Calculations on nickel monoaluminide (P3m1, no. 156) with WC yield an E_f of -0.27 eV per atom. Experimentally, NiAl (Pm-3m) has a formation enthalpy of -118.4 kJ/mol. Calculations on Mo2Cr3Fe (R-3m, no. 166) (under 4 GPa) with GGA-PBEsol yield a cell volume per atom of 12.2 Å³/atom. With HISS, we obtain for ZrTiBSe (P-6m2, no. 187) a mean density of states in a window of roughly ±0.2 eV centred on E_F of 0.375 states/eV per atom. Calculations on CaBiO3 (R3, no. 146) (under 15 GPa) with r2SCAN+D3(BJ)-ATM yield an ε_s of 15.3. Calculations on Sc2S3 (Immm) with MS2 yield a calculated lowest direct band-gap energy E_dir of 2.086 eV. In the lab, Sc2S3 (Fddd) shows a band gap of 2.78 eV. With r²SCAN, we obtain for TaTi3Mo4 (Pmmm) an E_f of -0.05 eV per atom. With r²SCAN, we obtain for YLaInSn (F-43m) a ρ_calc of 6.629 g/cm³, a nearest-neighbor distance averaged over all atoms of 3.348 Å, a unit-cell parameter a of 7.732 Å and a mean Y-site bond distance (CN = 8) of 3.348 Å. With r²SCAN, we obtain for PbZn3Se2Te2 (Cm, no. 8) a directional harmonic mean hole mass ⟨1/m_h*⟩⁻¹ of 0.514 mₑ. With HSE03, we obtain for sodium fluorotitanate (P-62m, no. 189) a calculated energy gap of 5.62 eV. With GGA-PBEsol, we obtain for Fe3Ga (Immm, no. 71) (ε_[010] = +1%, uniaxial) a mean density of states in a window of roughly ±0.2 eV centred on E_F of 0.777 states/eV per atom, an average electron speed at the Fermi level of 2.914 10⁵ m/s, a spin polarisation in the vicinity of the Fermi level of -21.95 %, a largest local magnetic moment (spin contribution) of 2.268 Bohr magnetons, an E_strain of 0.427 meV atom⁻¹ and an axial stress under uniaxial loading (tensile positive) of 1.307 GPa. Experimentally, unstrained Fe3Ga (Fm-3m) has an ordered moment of 2.5 μB (for Fe). Calculations on IrRuO4 (Cmmm, no. 65) (superlattice with 1/1 periodicity) with SevenNet-l3i5 (machine-learned potential) yield an E_f of -0.90 eV per atom. Calculations on NbTe2Br2 (P-1, no. 2) ((001) plane strained biaxially by +4.5%) with HSE06+D3(BJ) yield a calculated energy gap of 1.12 eV. Calculations on HfCu3Se2S2 (Cmm2, no. 35) with r2SCAN+SOC yield an E_f of -0.68 eV per atom. With MACE-MPA-0 (machine-learned potential), we obtain for Hf3NbSn2 (Amm2, no. 38) a polycrystalline transverse sound velocity of 1.789 km/s and a Debye temperature from elastic wave velocities of 217.5 K. Calculations on Nb8Sn (Fmmm, no. 69) with GGA-PBEsol yield an E_f of -0.05 eV per atom. Calculations on MgZn2CdTe4 (Pm) with PET-MAD-S 1.6 (machine-learned potential) yield a lowest zone-center optical phonon frequency (negative if imaginary) of 39.00 1/cm. Calculations on Ga2Al2PN3 (R3m, no. 160) with r²SCAN yield a mean density of states in a window of roughly ±0.2 eV centred on E_F of 0.074 states/eV per atom. With PET-OMat-S (machine-learned potential), we obtain for Li3VSe4 (P-43m, no. 215) a shear modulus (VRH average) of 4.22 GPa, an isotropic Young's modulus in the Voigt–Reuss–Hill (VRH) scheme of 11.04 GPa, a C11 of 24.04 GPa, a C12 of 2.39 GPa, a C44 of 1.97 GPa and a Hill-averaged Poisson ratio of 0.308. Calculations on Na2LaBiTeS3 (Pm, no. 6) (under uniaxial strain of +1% in the [001] direction, other dimensions fixed) with GGA-PBEsol yield an ε_s of 25.0. Calculations on tetragonal BiOBr (P4/nmm) with r²SCAN yield a cell volume per atom of 21.8 Å³/atom. As measured, it has a volume of 20.64 Å³/atom (diffraction). With r²SCAN, we obtain for CsLaLuF7 (Amm2) a ρ_calc of 5.094 g/cm³, a nearest-neighbor distance averaged over all atoms of 2.312 Å, a unit-cell parameter a of 4.454 Å, a cell parameter along the b axis of 7.217 Å, a lattice parameter c of 11.76 Å and a mean La-site bond distance (CN = 7) of 2.363 Å. Calculations on Sc6As2PSe3 (C2/m, no. 12) (under uniaxial strain of +2.4% in the [100] direction, other dimensions fixed) with PET-OMat-S (machine-learned potential) yield a lowest zone-center optical phonon frequency (negative if imaginary) of 92.57 1/cm. With GGA-PBEsol, we obtain for La2AuSi3 (P-6m2, no. 187) (remark: without LO-TO splitting) a highest optical phonon frequency at Γ of 334 1/cm. With r2SCAN+D3(BJ), we obtain for β-tungsten disilicide ((10-10) plane strained biaxially by +1%) a calculated lowest direct band-gap energy E_dir of 0.787 eV. Calculations on tetragonal silver indium diselenide with r2SCAN+SOC yield an E_f of -0.54 eV per atom. As measured, it has a formation enthalpy of -241.8 kJ/mol, or -0.6265 eV/atom. With rev-vdW-DF2, we obtain for HfMoSn (I4/mmm, no. 139) an E_f of -0.05 eV per atom. Calculations on LiK2BiBr6 (R3, no. 146) with GGA-PBEsol yield an electron effective mass of 0.74 mₑ. Calculations on wurtzite gallium(III) nitride (P63mc, no. 186) (ε_[1-100] = +1.2%, uniaxial) with r²SCAN yield an E_strain of 1.447 meV atom⁻¹ and an axial stress under uniaxial loading (tensile positive) of 3.539 GPa. Calculations on SrAc2S2H4 (I4/mmm) with r²SCAN yield an electron effective mass of 0.83 mₑ. Calculations on ZnPSe (Pmn21) with GGA-PBEsol yield a lowest zone-center optical phonon frequency (negative if imaginary) of 57.32 1/cm, an electron-phonon coupling strength λ of 0.791 and a mean free path l_e of conduction electrons at 300 K of 4.270 nm. With MS2, we obtain for RhIrNi2Al4 (Pmm2, no. 25) an E_f of -0.82 eV per atom. With vdW-DF-cx, we obtain for Nb3Te4 (P63/m, no. 176) a cell volume per atom of 25.4 Å³/atom. Experimentally, it has a volume of 25.69 Å³/atom (diffraction).